First-principles data

Task: estimate the r²SCAN result for MgSe$_2$ [C2/m, #12] (remark: doubtful: it relaxed to a cell whose proportions differ from the given one's by over 8%).
Answer: volume 24.7 Å³ per atom

Task: estimate the HSE06 result for Mo$_2$W$_5$ [R$\bar{3}$m, #166] (keeping the Ta$_2$W$_5$ lattice) (remark: without LO-TO splitting).
Answer: highest zone-center phonon frequency 233 cm⁻¹

Task: estimate the AM05 result for Ta3Zr5 [P4/mmm].
Answer: density of states within about 0.2 eV of the Fermi level 1.654 states/eV per atom

Task: estimate the PET-OMat-S (machine-learned potential) result for TaCr$_2$ [Fd$\bar{3}$m, #227] (ε$_{biax}$ = +1.5% in the (111) plane).
Answer: energy relative to the unstrained cell 6.359 meV/atom and mean in-plane stress, positive in tension 4.848 GPa

Task: estimate the r²SCAN result for silicon carbide (SiC) [P4$_2$/mnm, #136] (ε$_{biax}$ = -0.8% in the (001) plane).
Answer: calculated band gap 2.44 eV
Experiment gives unstrained SiC (6H, P63mc) a band gap of 3.02 eV (298 K).

Task: estimate the PBEsol result for PdAlO2 [R-3m].
Answer: volume 10.3 Å³ per atom

Task: estimate the PBEsol result for TiTaRuAl$_5$ [P4/mmm, #123].
Answer: lowest optical phonon at the zone centre (negative if imaginary) 74.86 cm⁻¹

Task: estimate the PET-OMAD-S+D3(BJ) (machine-learned potential) result for W$_2$Mo$_2$S$_7$Se [P3m1, #156] (ε$_{biax}$ = +0.75% in the (0001) plane) (remark: without LO-TO splitting).
Answer: highest zone-center phonon frequency 459 cm⁻¹

Q: What does GW (G0W0 from r2SCAN) give for alpha-quartz germanium dioxide (sheared by +2.25% between the [1$\bar{1}$00] and [11$\bar{2}$0] axes)?
A: The calculated smallest direct gap is 6.544 eV.
As measured, unstrained GeO2 (hexagonal, quartz type, P3121) has a band gap of 6.6 eV.

Q: What does PBEsol give for CdTlPSe [R3m, #160]?
A: The bulk modulus is 53 GPa.

Q: What does SOGGA11 give for antiperovskite Co$_3$CuN?
A: The calculated band gap is 0.00 eV.

Task: estimate the HSE06 result for Ba$_2$TiPdO$_6$ [Fm$\bar{3}$m, #225].
Answer: calculated smallest direct gap 1.988 eV

Task: estimate the optB86b-vdW result for α-vanadium pentoxide [Pmmn, #59] (ε$_{biax}$ = +1.5% in the (100) plane).
Answer: calculated smallest direct gap 2.170 eV
When unstrained V2O5 (Pmmn) is measured, the smallest direct gap is 2.3 eV (powder, diffuse reflectance).

Q: What does r²SCAN give for Cs$_2$SnHgBr$_6$ [R$\bar{3}$, #148]?
A: The hole mass (harmonic mean over directions) is 0.446 m_e.

Q: What does PBEsol give for Mg$_3$AgGa$_2$Al$_3$ [P$\bar{6}$2m, #189]?
A: The lowest optical phonon at the zone centre (negative if imaginary) is 96.60 cm⁻¹, the resistivity from phonons at 300 K (in the basal plane) is 11.13 μΩ cm, the resistivity from phonons at 300 K (along c) is 8.598 μΩ cm, the electron-phonon coupling constant λ is 0.398 and the electrons' mean free path at 300 K is 12.30 nm.

Q: What does PBEsol give for Hf2V3NbN6 [P-6m2]?
A: The resistivity at 300 K is 30.7 μΩ cm.

Q: What does HSE06 give for moganite (silica) (ε$_{biax}$ = +1% in the (010) plane)?
A: The calculated smallest direct gap is 7.891 eV.
When unstrained SiO2 (P42/mnm) is measured, the optical gap is 8.75 eV (single crystal, 290 K, optical absorption threshold).

Task: estimate the SevenNet-0 (machine-learned potential) result for Fe6ZnGe [P4/mmm] (+0.8% biaxial strain in the (001) plane).
Answer: volume 12.3 Å³ per atom

Task: estimate the MACE-MPA-0 (machine-learned potential) result for ScInW2O8 [P-3m1] (at 8 GPa).
Answer: volume 16.3 Å³ per atom

Task: estimate the HISS result for Mo4Se3 [R-3m] (on the lattice of Bi4Se3).
Answer: calculated band gap 0.00 eV

Q: What does LDA give for Nb$_3$Pd [Pm$\bar{3}$n, #223]?
A: The volume is 16.4 Å³ per atom.

Task: estimate the PBEsol result for Co3Si [Fm-3m].
Answer: net magnetic moment 0.93 μB per atom

Task: estimate the PBEsol result for Ge$_7$Si$_3$ [Imm2, #44].
Answer: bulk modulus 76 GPa

Task: estimate the rVV10 result for Hf2Zr3In [P4/mmm].
Answer: volume 23.1 Å³ per atom

Task: estimate the PET-OMAD-S (machine-learned potential) result for Mg2Cd4SeSTe4 [C2].
Answer: shear modulus (Hill average) 12.33 GPa, Young's modulus (Hill average) 34.08 GPa, highest zone-centre vibration of the computed cell 287.2 cm⁻¹, energy of mixing from MgCd2SeTe2 and MgCd2STe2 in the C2 structure -0.145 meV/atom, Poisson's ratio (Hill average) 0.382 and longitudinal speed of sound in a polycrystal 3.386 km/s

Task: estimate the MACE-MPA-0 (machine-learned potential) result for LuAsTe [P4/nmm, #129].
Answer: volume 24.3 Å³ per atom

Task: estimate the HSE06 result for Au2NiGa [P4/mmm].
Answer: elastic Debye temperature 208.1 K

Q: What does PBEsol give for Pb$_5$Au$_2$O$_8$ [I4/mmm, #139]?
A: The volume is 15.6 Å³ per atom.

Q: What does PBEsol give for β-InCl [Cmcm] (remark: without LO-TO splitting)?
A: The highest zone-center phonon frequency is 132 cm⁻¹.

Q: What does HSE06 give for ZrGe2 [Cmcm]?
A: The lowest optical phonon at the zone centre (negative if imaginary) is 103.4 cm⁻¹.

Q: What does vdW-DF-cx give for V$_3$PtB$_4$ [Pmmm, #47] (remark: doubtful: it includes the strain energy of another functional's geometry)?
A: The formation energy is -0.72 eV per atom.

Task: estimate the PBEsol result for Ti2TaMo2 [R-3m].
Answer: volume 16.0 Å³ per atom